RPBE gives In2GaSb3 in P3m1 (remark: without LO-TO splitting) a highest-frequency Γ mode without LO–TO splitting of 194 cm⁻¹.
PBEsol gives Hf₃Si₃N₈ in P6̄, No. 174 (remark: without LO-TO splitting) a highest-frequency Γ mode without LO–TO splitting of 966 cm⁻¹.
SevenNet-0+D3(BJ) (machine-learned potential) predicts that SnTiS₄ in P3̄m1, No. 164 (biaxial ε∥ = -1.6%, (0001) plane) (remark: without LO-TO splitting) has a highest-frequency Γ mode without LO–TO splitting of 355 cm⁻¹.
SevenNet-l3i5 (machine-learned potential) gives ordered Na₀.₅Li₀.₅S in P3m1, No. 156 (remark: without LO-TO splitting) a highest-frequency Γ mode without LO–TO splitting of 408 cm⁻¹.
PET-MAD-S 1.6 (machine-learned potential) gives In5Sn7 in I4mm (remark: without LO-TO splitting) a highest-frequency Γ mode without LO–TO splitting of 149 cm⁻¹.
PET-OMat-S (machine-learned potential) predicts that GaAgSeTe in Fmmm, No. 69 (remark: without LO-TO splitting) has a highest-frequency Γ mode without LO–TO splitting of 255 cm⁻¹.
PET-OMat-S (machine-learned potential) gives FeRu₂LaO₆ in R3, No. 146 (remark: without LO-TO splitting) a highest-frequency Γ mode without LO–TO splitting of 564 cm⁻¹.
r²SCAN predicts that a 2D form of indium(II) telluride (InTe) (remark: without LO-TO splitting) has a highest-frequency Γ mode without LO–TO splitting of 206 cm⁻¹.
r²SCAN predicts that Au₆Cs₄S₅ in P31m, No. 157 (uniaxial [0001] strain of +1.5%, laterally clamped) (remark: without LO-TO splitting) has a highest-frequency Γ mode without LO–TO splitting of 349 cm⁻¹.
r²SCAN predicts that ordered In₀.₂Sc₀.₈N in R3̄m, No. 166 (remark: without LO-TO splitting) has a highest-frequency Γ mode without LO–TO splitting of 660 cm⁻¹.
MACE-MPA-0 (machine-learned potential) gives ZnCdSn2O6 in R3 (remark: without LO-TO splitting) a highest-frequency Γ mode without LO–TO splitting of 585 cm⁻¹.
Stillinger-Weber (force field) gives ordered CdS₀.₇₅Te₀.₂₅ in P3m1, No. 156 (biaxially strained by -3.6% in the (0001) plane, cell otherwise fixed) (remark: without LO-TO splitting) a highest-frequency Γ mode without LO–TO splitting of 393 cm⁻¹.
SevenNet-0 (machine-learned potential) gives NbZrSr₂O₆ in P4/mmm, No. 123 (remark: without LO-TO splitting) a highest-frequency Γ mode without LO–TO splitting of 670 cm⁻¹.
PET-OMat-S (machine-learned potential) gives WSiC₂ in P3m1, No. 156 (biaxially strained by +2.25% in the (0001) plane, cell otherwise fixed) (remark: without LO-TO splitting) a highest-frequency Γ mode without LO–TO splitting of 712 cm⁻¹.
PET-OMAD-S+D3(BJ) (machine-learned potential) predicts that ordered InP₀.₂₅As₀.₇₅ in Cmm2, No. 35 (remark: without LO-TO splitting) has a highest-frequency Γ mode without LO–TO splitting of 325 cm⁻¹.
As measured, ThO2 (Fm-3m) has a highest zone-centre phonon of 466 cm⁻¹ (by Raman spectroscopy, on a single crystal). PBEsol+D3(BJ)-ATM gives ThO2 in Fm-3m (+2% biaxial strain in the (001) plane) (remark: without LO-TO splitting) a highest-frequency Γ mode without LO–TO splitting of 470 cm⁻¹.
PET-OMat-S+D3(BJ) (machine-learned potential) gives Sn₂ZrS₄Se₂ in P3m1, No. 156 (remark: without LO-TO splitting) a highest-frequency Γ mode without LO–TO splitting of 346 cm⁻¹.
Experiment gives unstrained Te (crystalline tellurium, P3121) a highest zone-centre phonon of 142 cm⁻¹ (Raman scattering). PET-OMat-S+D3(BJ) (machine-learned potential) gives trigonal tellurium (biaxial ε∥ = -1.6%, (0001) plane) (remark: without LO-TO splitting) a highest-frequency Γ mode without LO–TO splitting of 134 cm⁻¹.
PBE gives NbRu in P-6m2 (on the lattice of MoRu) (remark: without LO-TO splitting) a highest-frequency Γ mode without LO–TO splitting of 232 cm⁻¹.
PET-OMat-S (machine-learned potential) gives TaNbCo4 in F-43m (remark: without LO-TO splitting) a highest-frequency Γ mode without LO–TO splitting of 357 cm⁻¹.
MACE-MPA-0 (machine-learned potential) gives SnSi₅C₆ in R3, No. 146 (remark: without LO-TO splitting) a highest-frequency Γ mode without LO–TO splitting of 801 cm⁻¹.
PET-MAD-S 1.6 (machine-learned potential) predicts that TiSn2N4 in I-42d (remark: without LO-TO splitting) has a highest-frequency Γ mode without LO–TO splitting of 778 cm⁻¹.
PBE gives LiNbO3-type magnesium metastannate (uniaxial strain ε = -3% along [0001]) (remark: doubtful; without LO-TO splitting) a highest-frequency Γ mode without LO–TO splitting of 627 cm⁻¹.
RPBE predicts that ordered InP₀.₅Sb₀.₅ in P3m1, No. 156 (remark: without LO-TO splitting) has a highest-frequency Γ mode without LO–TO splitting of 275 cm⁻¹.
PET-OMat-S (machine-learned potential) gives NiFe₂Cr in P4mm, No. 99 (remark: without LO-TO splitting) a highest-frequency Γ mode without LO–TO splitting of 305 cm⁻¹.
PBE gives cubic CaTiO3 in Pm-3m (remark: without LO-TO splitting) a highest-frequency Γ mode without LO–TO splitting of 552 cm⁻¹.
PET-OMat-S (machine-learned potential) gives Co2PtAl in Pmmm (remark: without LO-TO splitting) a highest-frequency Γ mode without LO–TO splitting of 311 cm⁻¹.
PBEsol predicts that ordered Ge₀.₂₅Si₀.₇₅O₂ in Cmmm, No. 65 (biaxial ε∥ = -0.5%, (001) plane) (remark: without LO-TO splitting) has a highest-frequency Γ mode without LO–TO splitting of 910 cm⁻¹.
r²SCAN predicts that matlockite-type SrFCl in P4/nmm, No. 129 (remark: without LO-TO splitting) has a highest-frequency Γ mode without LO–TO splitting of 315 cm⁻¹.
MACE-MPA-0 (machine-learned potential) predicts that Zr₂HfSiS₈ in P4̄m2, No. 115 (remark: without LO-TO splitting) has a highest-frequency Γ mode without LO–TO splitting of 345 cm⁻¹.
Measurements on unstrained MgGeO3 (R-3) find a highest zone-centre phonon of 719 cm⁻¹ (powder, 293 K, Raman spectroscopy). PBEsol predicts that orthorhombic perovskite magnesium metagermanate (biaxial ε∥ = -0.5%, (001) plane) (remark: without LO-TO splitting) has a highest-frequency Γ mode without LO–TO splitting of 743 cm⁻¹.
PET-OMat-S (machine-learned potential) gives Mn2Ag4GaSi in R-3m (remark: without LO-TO splitting) a highest-frequency Γ mode without LO–TO splitting of 186 cm⁻¹.